{"compound": "Ag4CuPdIn2", "space_group": "Pmm2, orthorhombic", "method": "WC", "N(E) within ~0.2 eV of EF [states/eV per atom]": 0.329}
{"compound": "NbOS", "system": "sheet, -1.2% biaxial strain in its plane", "method": "PBE", "N(E) within ~0.2 eV of EF [states/eV per atom]": 1.194, "strain energy [meV atom⁻¹]": 5.372, "mean in-plane 2D stress (positive = tensile) [N/m]": -2.515}
{"compound": "HfCrCSi", "space_group": "R3m, rhombohedral", "system": "at 6 gigapascals", "method": "LDA", "N(E) within ~0.2 eV of EF [states/eV per atom]": 0.530, "mean Fermi velocity ⟨vF⟩ [10⁵ m/s]": 2.351}
{"compound": "rocksalt NbC", "space_group": "Fm-3m, cubic", "method": "optB88-vdW", "N(E) within ~0.2 eV of EF [states/eV per atom]": 0.382, "mean Fermi velocity ⟨vF⟩ [10⁵ m/s]": 7.838}
{"compound": "C15 YIr2", "space_group": "Fd-3m", "system": "-1.5% biaxial strain in the (001) plane", "method": "PBEsol", "N(E) within ~0.2 eV of EF [states/eV per atom]": 0.604, "strain energy [meV atom⁻¹]": 8.001, "avg. in-plane stress (+ = tension) [GPa]": -4.966}
{"compound": "MnP-type FeAs", "system": "(100) in-plane biaxial strain of -0.75%", "method": "LAK", "remark": "doubtful", "N(E) within ~0.2 eV of EF [states/eV per atom]": 0.067}
{"compound": "VHI", "space_group": "P6_3/mmc, hexagonal", "system": "at 8 gigapascals", "method": "LDA", "N(E) within ~0.2 eV of EF [states/eV per atom]": 1.019, "spin polarization near EF [%]": 98.68, "largest on-site spin moment [Bohr magnetons]": 2.481}
{"compound": "Ge7Si", "space_group": "R3", "system": "+1.5% shear strain between [0001] and [1-100]", "method": "LDA", "N(E) within ~0.2 eV of EF [states/eV per atom]": 0.172, "strain energy [meV atom⁻¹]": 0.713, "σ_shear [GPa]": 0.749}
{"compound": "Fe5Co3Pt2", "space_group": "P4/mmm, tetragonal", "system": "(001) in-plane biaxial strain of -1%", "method": "PW91", "N(E) within ~0.2 eV of EF [states/eV per atom]": 0.693, "spin polarization near EF [%]": -55.18, "largest on-site spin moment [Bohr magnetons]": 3.021}
{"compound": "ordered Sn0.5Si1.5GeC", "space_group": "Cm, monoclinic", "system": "+2% strain along [001], no Poisson relaxation", "method": "PBEsol", "N(E) within ~0.2 eV of EF [states/eV per atom]": 0.118, "strain energy [meV atom⁻¹]": 4.245, "uniaxial tensile stress (negative in compression) [GPa]": 4.127}
{"compound": "WVN2", "space_group": "P3m1, trigonal", "system": "sheared by +5.4% between the [1-100] and [11-20] axes", "method": "LDA", "N(E) within ~0.2 eV of EF [states/eV per atom]": 0.808, "strain energy [meV atom⁻¹]": 8.268, "σ_shear [GPa]": 4.282}
{"compound": "Cu3PAs", "space_group": "P-6m2, hexagonal", "method": "SCAN", "N(E) within ~0.2 eV of EF [states/eV per atom]": 0.740}
{"compound": "alpha-AuTi3", "space_group": "Pm-3m, cubic", "method": "r2SCAN", "N(E) within ~0.2 eV of EF [states/eV per atom]": 1.471}
{"compound": "VMoTe4", "space_group": "P-6m2, hexagonal", "method": "rev-vdW-DF2", "N(E) within ~0.2 eV of EF [states/eV per atom]": 0.301, "spin polarization near EF [%]": -24.98, "largest on-site spin moment [Bohr magnetons]": 0.858}
{"compound": "LiMgPdAu", "space_group": "F-43m, cubic", "method": "optB86b-vdW", "N(E) within ~0.2 eV of EF [states/eV per atom]": 0.326, "mean Fermi velocity ⟨vF⟩ [10⁵ m/s]": 8.450, "C11 [GPa]": 85.21, "C12 [GPa]": 93.30, "C44 [GPa]": 46.24}
{"compound": "PbFeO2", "space_group": "P4/mmm, tetragonal", "method": "r2SCAN", "N(E) within ~0.2 eV of EF [states/eV per atom]": 0.221, "mean Fermi velocity ⟨vF⟩ [10⁵ m/s]": 3.272, "spin polarization near EF [%]": -55.82, "largest on-site spin moment [Bohr magnetons]": 3.466}
{"compound": "Fe7Mo", "space_group": "Im-3m", "method": "LDA (VWN)", "N(E) within ~0.2 eV of EF [states/eV per atom]": 0.736, "spin polarization near EF [%]": 9.30, "largest on-site spin moment [Bohr magnetons]": 2.327}
{"compound": "hcp Ni", "space_group": "P63/mmc", "system": "at 4.5 GPa", "method": "r2SCAN", "N(E) within ~0.2 eV of EF [states/eV per atom]": 1.539, "mean Fermi velocity ⟨vF⟩ [10⁵ m/s]": 2.536, "spin polarization near EF [%]": -81.34, "largest on-site spin moment [Bohr magnetons]": 0.739, "observed": "Ni (Fm-3m) at ambient pressure: ordered moment 0.62 μB (for Ni, neutron scattering)"}
{"compound": "Sr2HfMnO6", "space_group": "P4/mmm, tetragonal", "system": "initial structure: P4/mmm", "method": "LDA", "remark": "not the ground state; doubtful", "N(E) within ~0.2 eV of EF [states/eV per atom]": 0.187, "spin polarization near EF [%]": 98.84}
{"compound": "cubic Laves phase NaAu2", "system": "at 7.5 gigapascals", "method": "PBE", "remark": "doubtful", "N(E) within ~0.2 eV of EF [states/eV per atom]": 0.216}
{"compound": "ZnFeO2", "space_group": "P4/mmm, tetragonal", "system": "in the unit cell of CdFeO2", "method": "r2SCAN", "N(E) within ~0.2 eV of EF [states/eV per atom]": 0.373, "mean Fermi velocity ⟨vF⟩ [10⁵ m/s]": 3.872, "spin polarization near EF [%]": -54.68, "largest on-site spin moment [Bohr magnetons]": 3.473}
{"compound": "CoCuAg2", "space_group": "P4/mmm, tetragonal", "method": "PBEsol", "N(E) within ~0.2 eV of EF [states/eV per atom]": 0.874, "mean Fermi velocity ⟨vF⟩ [10⁵ m/s]": 3.206, "spin polarization near EF [%]": -66.41, "largest on-site spin moment [Bohr magnetons]": 1.736}
{"compound": "RuSi2", "space_group": "Fm-3m, cubic", "system": "in the unit cell of CoSi2", "method": "PBEsol", "N(E) within ~0.2 eV of EF [states/eV per atom]": 0.588, "mean Fermi velocity ⟨vF⟩ [10⁵ m/s]": 6.460}
{"compound": "ZrTaNb2N4", "space_group": "P-6m2, hexagonal", "system": "+1.5% axial strain in the [0001] direction", "method": "AM05", "N(E) within ~0.2 eV of EF [states/eV per atom]": 0.222}
{"compound": "MgCu2", "space_group": "Fd-3m", "method": "PBEsol", "N(E) within ~0.2 eV of EF [states/eV per atom]": 0.408}
{"compound": "B2 YRh", "system": "-2.25% strain along [001], no Poisson relaxation", "method": "r2SCAN", "N(E) within ~0.2 eV of EF [states/eV per atom]": 0.461}
{"compound": "Hf2NSe", "space_group": "Pmm2, orthorhombic", "system": "in the unit cell of Hf2NS", "method": "vdW-DF2", "N(E) within ~0.2 eV of EF [states/eV per atom]": 0.482, "mean Fermi velocity ⟨vF⟩ [10⁵ m/s]": 3.533}
{"compound": "YHg", "space_group": "Pm-3m, cubic", "system": "(001) in-plane biaxial strain of +2%", "method": "vdW-DF-cx", "N(E) within ~0.2 eV of EF [states/eV per atom]": 1.136, "mean Fermi velocity ⟨vF⟩ [10⁵ m/s]": 3.175, "strain energy [meV atom⁻¹]": 5.054, "avg. in-plane stress (+ = tension) [GPa]": 1.383}
{"compound": "Cd2Si2As3I3", "space_group": "Cm, monoclinic", "method": "PBEsol", "remark": "doubtful", "N(E) within ~0.2 eV of EF [states/eV per atom]": 0.205}
{"compound": "ordered Hf0.5Zr0.5Si", "space_group": "P2_1/m, monoclinic", "method": "PBE", "N(E) within ~0.2 eV of EF [states/eV per atom]": 0.242}
{"compound": "SnNbS4", "space_group": "P3m1", "system": "on the lattice of SnPtS4", "method": "PBE+D3(BJ)", "N(E) within ~0.2 eV of EF [states/eV per atom]": 0.462}
{"compound": "AgCuAuSn", "space_group": "F-43m, cubic", "method": "r2SCAN", "remark": "doubtful", "N(E) within ~0.2 eV of EF [states/eV per atom]": 0.224}